Simulation summary

According to PET-OMat-S+D3(BJ) (machine-learned potential), Sb2SeTe2 in R3m has a V/N of 29.8 Å³ per atom. Measurements on Sb2SeTe2 (R-3m) find a volume of 30.32 Å³/atom (302 K, diffraction).

At the BLYP+D3 level, CdZn3S3Se in Cm shows a V/N of 22.3 Å³ per atom.

At the LDA level, B1 LiCl shows a V/N of 15.4 Å³ per atom. In experiments on it, the volume is 17.00 Å³/atom (diffraction).

At the PBEsol level, La2Sc8AlInN12 in C2/m shows a V/N of 12.3 Å³ per atom.

At the SevenNet-l3i5 (machine-learned potential) level, Nd₂O₂Te in I4/mmm shows a V/N of 21.6 Å³ per atom. As measured, it has a volume of 20.75 Å³/atom (diffraction).

According to PBEsol, SnSi5Ge5C in Pm has a V/N of 20.2 Å³ per atom.

At the EAM (force field) level, TiW3 in Cmmm shows a V/N of 16.3 Å³ per atom.

According to PET-OMat-S (machine-learned potential), TiNbMn₂Fe₂ in Cmc2₁ has a V/N of 12.7 Å³ per atom.

At the MACE-MPA-0 (machine-learned potential) level, GaBAl4N6 in Cm shows a V/N of 10.0 Å³ per atom.

According to PET-OMAD-S+D3(BJ) (machine-learned potential), ordered Mg₀.₅Cd₀.₅Te in I4̄2d has a V/N of 32.5 Å³ per atom.

According to PBE, Zn5S3Se2 in R3m has a V/N of 21.5 Å³ per atom.

According to r2SCAN, IrTe₂ in C2/m has a V/N of 24.3 Å³ per atom. As measured, IrTe2 (C2) has a volume of 23.77 Å³/atom (100 K, diffraction).

At the SevenNet-0 (machine-learned potential) level, Ta₂Ti₂P₃N in I4/mmm shows a V/N of 14.5 Å³ per atom.

According to PBEsol, β-HgS in F-43m has a V/N of 25.5 Å³ per atom. In experiments on it, the volume is 25.05 Å³/atom (diffraction).

At the PET-OMat-S+D3(BJ) (machine-learned potential) level, ordered Ga₁.₅Al₀.₅S₃ in R3 shows a V/N of 17.8 Å³ per atom.

At the PBEsol level, TiGeO4 in Pmn21 shows a V/N of 9.9 Å³ per atom.

According to Stillinger-Weber (force field), HgZn₂S₂Se in Imm2 has a V/N of 22.5 Å³ per atom.

According to PBEsol, Na6Li2HfO6 in P1 has a V/N of 12.1 Å³ per atom.

According to GFN1-xTB (tight binding), Si₅Ge₂C in P4̄2m has a V/N of 19.3 Å³ per atom.

At the PBE+D3(BJ) level, SnPtS₄ in P2/m shows a V/N of 20.0 Å³ per atom.

According to PET-MAD-S 1.6 (machine-learned potential), ordered In₀.₄Al₀.₆As in C2 has a V/N of 24.9 Å³ per atom.

At the SevenNet-0 (machine-learned potential) level, C40 TaSi₂ shows a V/N of 14.7 Å³ per atom. When it is measured, the volume is 14.47 Å³/atom (diffraction).

At the PET-OMat-S (machine-learned potential) level, Ag₅In₃ in P3̄m1 shows a V/N of 21.2 Å³ per atom.

According to WC, α-cristobalite-like CO₂ has a V/N of 7.5 Å³ per atom. Experimentally, CO2 (Pa-3) has a volume of 14.82 Å³/atom (150 K, diffraction).

According to MACE-MPA-0+D3(BJ) (machine-learned potential), MgSn₃O₄ in I4mm has a V/N of 17.6 Å³ per atom.

According to PET-OMat-S (machine-learned potential), ordered Sn₀.₅Ge₀.₅Te in Cm has a V/N of 30.8 Å³ per atom.

At the PET-OMAD-S+D3(BJ) (machine-learned potential) level, BiSbSe2Te in R3m shows a V/N of 27.2 Å³ per atom.

According to PET-OMat-S (machine-learned potential), In₂GaSb₃ in P3m1 has a V/N of 34.4 Å³ per atom.

At the PBEsol level, Zn4SeS3 in P-43m shows a V/N of 20.0 Å³ per atom.

According to Stillinger-Weber (force field), Zn₆SeTe₅ in C2 has a V/N of 27.4 Å³ per atom.

According to PET-OMat-S+D3(BJ) (machine-learned potential), GaAlS₃ in C2/m has a V/N of 18.6 Å³ per atom.

At the GFN1-xTB (tight binding) level, zinc-blende AlP in F-43m shows a V/N of 21.5 Å³ per atom.